Simulation summary

PET-MAD-S 1.6 (machine-learned potential) predicts that monoclinic CaC2-III has a volume of 16 Å³/atom. In experiments on CaC2 (P-1), the volume is 16.32 Å³/atom (diffraction).

PBEsol gives Cd2Hg3ZnS6 (space group Cm) (at 4 GPa) a volume of 23 Å³/atom.